DFT results

hexagonal La2O3 (space group P-3m1), (0001) surface, 6.0 Å film | HSE06@PBE | E_vac − E_CBM 1.25 eV [experiment: La2O3 (P-3m1): electron affinity 1.9 eV]
Ti4CN3 (space group C2/m), (010) surface, 4.5 Å film | DFT-PBEsol | specific surface energy 3.38 J/m2
MgO (space group Fm-3m), (001) surface, 4.2 Å film | DFT-r2SCAN | ionization potential 5.52 eV [experiment: MgO (Fm-3m): ionisation energy 6.7 eV (MIES)]
clausthalite (lead selenide) | DFT-PBE | cell volume per atom 30.0 Å³ per atom [experiment: volume 28.71 Å³/atom (diffraction)]